First-principles data

Within GGA-PBEsol, LiLuSTe in P3m1 is found to have a Debye temperature from elastic constants of 181.9 K.
ordered Hg₀.₇₅Zn₀.₂₅S₀.₇₅Se₀.₂₅ in Pm was studied in GGA-PBEsol, where its Debye temperature from elastic constants equals 182.8 K.
Within vdW-DF-cx, Au2 Ca1 In1 in P4/mmm is found to have a Debye temperature from elastic constants of 198.2 K.
ordered In₀.₂₅Ga₀.₇₅P₀.₅Sb₀.₅ in P4̄m2 was studied in r²SCAN, where its Debye temperature from elastic constants equals 303.2 K.
Within GGA-PBEsol, CdSO₄ (cadmium sulphate) in Cmcm is found to have a Debye temperature from elastic constants of 354.4 K.
LaGaAl in P-6m2 was studied in GGA-PBEsol, where its Debye temperature from elastic constants equals 350.0 K.
delta′-NbN in P63/mmc was studied in GGA-PBEsol, where its Debye temperature from elastic constants equals 750.9 K. Measurements on NbN (hexagonal epsilon-NbN, P63/mmc) find a Debye temperature of 738 K (ceramic, 300 K, from elastic constants, ultrasonic interferometry).
Ru2AlGa in P4/mmm was studied in HSE06, where its Debye temperature from elastic constants equals 490.0 K.
Mg1 Rh1 Zn1 in Amm2 was studied in HSE06, where its Debye temperature from elastic constants equals 386.6 K.
Within GGA-PBEsol, Ge1 Se5 Zn4 in I4 is found to have a Debye temperature from elastic constants of 278.8 K.
Within GGA-PBEsol, Al1 Cu1 Nb1 Rh1 in P4mm is found to have a Debye temperature from elastic constants of 455.1 K.
Ac1 Ag2 La1 Se4 in P2/m was studied in HSE06, where its Debye temperature from elastic constants equals 138.4 K.
Within HSE12s, Bi1 F4 K1 in I4₁/amd is found to have a Debye temperature from elastic constants of 291.6 K.
Br1 Cl5 K3 Lu1 in P1 was studied in HISS, where its Debye temperature from elastic constants equals 162.2 K.
Within GGA-PBEsol, ordered Ba₀.₅Sr₀.₅LuSe₃ in Cm is found to have a Debye temperature from elastic constants of 170.9 K.
Within GGA-PBEsol, FrInTe2 in P63/mmc is found to have a Debye temperature from elastic constants of 135.1 K.
Within SG4, Fe1 Hf1 Nb1 in Imma is found to have a Debye temperature from elastic constants of 322.2 K.
As1 Li1 Na2 in P6₃/mmc was studied in GGA-PBEsol, where its Debye temperature from elastic constants equals 341.3 K.
Ca1 Ge1 Zn3 in I4mm was studied in GGA-PBEsol, where its Debye temperature from elastic constants equals 339.9 K.
TaCu2 in P6/mmm was studied in GGA-PBEsol, where its Debye temperature from elastic constants equals 371.2 K.
As2 K2 Pb1 Sn1 in P3m1 was studied in GGA-PBEsol, where its Debye temperature from elastic constants equals 185.3 K.
Within HSE06, B4 V1 W2 in Immm is found to have a Debye temperature from elastic constants of 694.8 K.
Hf1 Mg1 Pd1 Pt1 in F4̄3m was studied in GGA-PBEsol, where its Debye temperature from elastic constants equals 246.4 K.
Au1 Cs4 P2 Rb1 in R3̄m was studied in LDA, where its Debye temperature from elastic constants equals 131.0 K.
Hg1 Pb1 Se2 in P3m1 was studied in SOGGA11, where its Debye temperature from elastic constants equals 92.40 K.
Within GGA-PBEsol, O5 Sr2 Y2 in C2/m is found to have a Debye temperature from elastic constants of 427.1 K.
RbKMgGeO4 in I-4 was studied in LDA, where its Debye temperature from elastic constants equals 307.8 K.
Ge1 Ni1 Si1 in F4̄3m was studied in optPBE-vdW, where its Debye temperature from elastic constants equals 323.4 K.
F2 Ra1 Sr1 in R3̄m was studied in HSE06, where its Debye temperature from elastic constants equals 188.5 K.
Within GGA-PBEsol, Ir2 La2 Ni1 in Immm is found to have a Debye temperature from elastic constants of 185.6 K.
ordered Zr₀.₇₅Ti₀.₂₅AuAl in C2/m was studied in PET-OMat-S (machine-learned potential), where its Debye temperature from elastic constants equals 296.8 K.
Ag1 Ga1 S4 Zn2 in I4̄2m was studied in GGA-PBEsol, where its Debye temperature from elastic constants equals 307.4 K.